DFT results

Compound, Symmetry, Case, Theory, Remark, Highest zone-center phonon [cm⁻¹], experiment
trigonal WSeTe, P-3m1, -, SevenNet-0+D3(BJ) (machine-learned potential), without LO-TO splitting, 240, -
rhombohedral AgHF2, R-3m, -, PBEsol, doubtful; without LO-TO splitting, 1578, -
monoclinic barium aluminum tin oxide Ba3Al2SnO8, Cm, -, rigid-ion Morse (force field), without LO-TO splitting, 747, -
GeHfO4, P312, -, MACE-MPA-0+D3(BJ) (machine-learned potential), doubtful: it relaxed to a cell whose proportions differ from the given one's by over 8%; without LO-TO splitting, 954, -
rhombohedral SnSi6C7, R3m, -, PET-OMat-S (machine-learned potential), without LO-TO splitting, 899, -
orthorhombic CdMg3S2Te2, Cmm2, -, SevenNet-0 (machine-learned potential), without LO-TO splitting, 285, -
monoclinic Si, C2/m, "+3.6% uniaxial strain along [100], other dimensions held", PET-MAD-S 1.6 (machine-learned potential), without LO-TO splitting, 517, "unstrained Si (diamond cubic, Fd-3m): highest zone-centre phonon 520 cm⁻¹ (single crystal, micro-Raman)"
orthorhombic sodium copper gallium sulfide NaCuGaS3, Imm2, -, MACE-MPA-0 (machine-learned potential), without LO-TO splitting, 359, -
cubic thallium iodide TlI, F-43m, -, PBE, without LO-TO splitting, 60, "TlI (CsCl type, Pm-3m): zone-centre TO phonon 52 cm⁻¹"
AlN, F-43m, -, PBEsol, without LO-TO splitting, 652, "AlN (F-43m): highest zone-centre phonon 646 cm⁻¹ (film, infrared spectroscopic ellipsometry)"
beta-Si3N4, -, -1.2% biaxial strain in the (0001) plane, PBEsol, without LO-TO splitting, 1060, "unstrained Si3N4 (beta, P63/m): highest zone-centre phonon 1045 cm⁻¹ (ceramic, 300 K, micro-Raman)"
monoclinic ScNbNi2 intermetallic, Pm, -, PET-OMat-S (machine-learned potential), without LO-TO splitting, 242, -